{"compound": "GeIrMg", "space_group": "Pnma", "method": "DFT (r2SCAN)", "electric field gradient Vzz at Ir [×10²¹ V/m²]": 7.74, "Ir quadrupolar asymmetry parameter ηQ": 0.66}
{"compound": "CaMn5O7", "space_group": "P21/m", "method": "r2SCAN+U", "44 component of the elastic stiffness tensor in Voigt notation [GPa]": 60.1, "55 component of the elastic stiffness tensor in Voigt notation [GPa]": 46.9, "66 component of the elastic stiffness tensor in Voigt notation [GPa]": 47.6, "15 component of the elastic stiffness tensor in Voigt notation [GPa]": -19.9, "25 component of the elastic stiffness tensor in Voigt notation [GPa]": -10.1, "35 component of the elastic stiffness tensor in Voigt notation [GPa]": -17.9}
{"compound": "HgNaO4Re", "space_group": "Cmcm", "method": "r2SCAN+rVV10", "Hg quadrupolar coupling constant CQ (absolute value) [MHz]": 30.8, "highest NQR transition frequency for Hg [MHz]": 15.4}
{"compound": "Mg2MnTaN4", "space_group": "P2/m", "method": "r2SCAN + spin-orbit coupling", "Mn orbital magnetic moment (spin quantization axis along [302]) [μ_B]": -0.014, "m_orb(Mn) for M ∥ b [μ_B]": -0.013}
{"compound": "C", "space_group": "Fd-3m", "system": "As on C's site next to As on C's site", "method": "DFT (r2SCAN)", "remark": "As_C–As_C(0) is lower with its parts further apart; As_C–As_C(-2) is lower with its parts further apart", "(0/2−) defect level above the top of the valence band [eV]": 3.97}
{"compound": "AlCoFeGa", "space_group": "I-4m2", "method": "r2SCAN + spin-orbit coupling", "magneto-crystalline anisotropy energy density K_MCA [MJ/m³]": -0.083, "magnetocrystalline anisotropy energy [meV per magnetic atom]": -0.012}
{"compound": "bytízite (Cu3SbSe3)", "system": "interstitial selenium", "method": "DD-RSH-CAM", "(0/−) defect level above the top of the valence band [eV]": 0.51, "(0/−) defect level below the bottom of the conduction band [eV]": 1.07}
{"compound": "CoNbNi", "space_group": "Cmcm", "method": "r2SCAN + spin-orbit coupling", "mL(Co) with the spin axis along [1 −0.06 0] [μ_B]": 0.061, "mL(Ni) with the spin axis along [1 −0.06 0] [μ_B]": 0.009}
{"compound": "Fe8IrMo3", "space_group": "P3m1", "method": "r2SCAN + spin-orbit coupling", "orbital moment of Ir for c-axis magnetisation [μ_B]": 0.092, "μ_orb of Ir (spins ∥ a) [μ_B]": 0.108}
{"compound": "Pd2PtAu", "space_group": "R-3m", "method": "r2SCAN + spin-orbit coupling", "orbital moment of Pd for c-axis magnetisation [μ_B]": 0.032, "orbital moment of Pt for c-axis magnetisation [μ_B]": 0.077, "μ_orb of Pd (spins ∥ a) [μ_B]": 0.006, "μ_orb of Pt (spins ∥ a) [μ_B]": 0.138}
{"compound": "CuNb3O8", "space_group": "P21/c", "system": "Cl on O's site, site 4e at 0.15 0.07 0.45", "method": "hybrid DFT (HSE06)", "remark": "further charges may be stable", "(+/0) defect level above the top of the valence band [eV]": 1.27, "(+/0) defect level below the bottom of the conduction band [eV]": 0.51}
{"compound": "Al(111)/NaCl(001)", "method": "r2SCAN+rVV10", "interlayer distance at the interface [Å]": 3.45}
{"compound": "full-Heusler Fe2SiTi", "measured": "Fe2SiTi (full Heusler L2_1, Fm-3m): band gap 0.4 eV (film, 300 K, optical absorption)", "method": "GW (G0W0 from r2SCAN)", "computed Eg [eV]": 0.71}
{"compound": "ScFe2/Ge(001) Schottky contact", "method": "DFT (r2SCAN)", "interfacial energy [J/m2]": 0.10}
{"compound": "As2K2LiMn", "space_group": "Ibam", "method": "r2SCAN + spin-orbit coupling", "m_orb(Mn) for M ∥ b [μ_B]": 0.025, "m_orb(As) for M ∥ b [μ_B]": 0.015, "orbital moment of Mn for c-axis magnetisation [μ_B]": 0.018, "orbital moment of As for c-axis magnetisation [μ_B]": 0.015}
{"compound": "Au2La5Ni2", "space_group": "Cmce", "method": "DFT (r2SCAN)", "Au quadrupolar coupling constant CQ (absolute value) [MHz]": 181, "highest NQR transition frequency for Au [MHz]": 99.6}
{"compound": "cubic perovskite CsYbF3", "space_group": "Pm-3m", "system": "holes", "method": "HSE06 + spin-orbit coupling", "remark": "The holes are so heavy that they may hop rather than move in bands, which the calculation assumes", "S at carrier concentration 1e+19 cm⁻³ and T = 900 K [uV/K]": 230}
{"compound": "Ge2Na2S6Zn", "space_group": "Cc", "method": "DFT (r2SCAN)", "u_rms(Ge) along a at 298 K [Å]": 0.118, "root-mean-square displacement of germanium atoms along b at 298 K [Å]": 0.107, "root mean square atomic displacement (Ge, ∥ c, 298 K) [Å]": 0.108, "u_rms(S) along a at 298 K [Å]": 0.135, "root-mean-square displacement of sulfur atoms along b at 298 K [Å]": 0.129, "root mean square atomic displacement (S, ∥ c, 298 K) [Å]": 0.132}
{"compound": "CaFe2O4-type strontium indium oxide", "system": "magnesium incorporated on the indium sublattice, site 4c at 0.07 0.25 0.39, in the growth that favours it most", "method": "r2SCAN with HSE06 band edges", "formation energy for EF in the middle of the band gap [eV]": 0.96}
{"compound": "Cd2HgO3", "space_group": "R-3m", "method": "DFT (r2SCAN)", "electric field gradient Vzz at Hg [×10²¹ V/m²]": -76.7, "Hg quadrupolar asymmetry parameter ηQ": 0.00, "Hg quadrupolar coupling constant CQ (absolute value) [MHz]": 718, "highest NQR transition frequency for Hg [MHz]": 359}
{"compound": "CuGaS4Sn", "space_group": "I-4", "method": "DFT (r2SCAN)", "polaronic hole mass [m_0]": 1.3}
{"compound": "Ba3LuO9Pd2", "space_group": "P63/mmc", "method": "hybrid DFT (HSE06)", "maximum absolute local magnetic moment on O (atomic-sphere integration) [μ_B]": 0.16, "maximum absolute local magnetic moment on Pd (atomic-sphere integration) [μ_B]": 0.13}
{"compound": "Ga2Gd3HgMg3", "space_group": "P-62m", "method": "DFT (r2SCAN)", "Mg quadrupolar asymmetry parameter ηQ": 0.27}
{"compound": "Ca4O9Ta2", "space_group": "P21/c", "system": "tungsten incorporated on the tantalum sublattice, site 4e at 0.33 0.51 0.16", "method": "r2SCAN with HSE06 band edges", "remark": "further charges may be stable", "zero-phonon line for hole capture in charge state 0 [eV]": 4.24}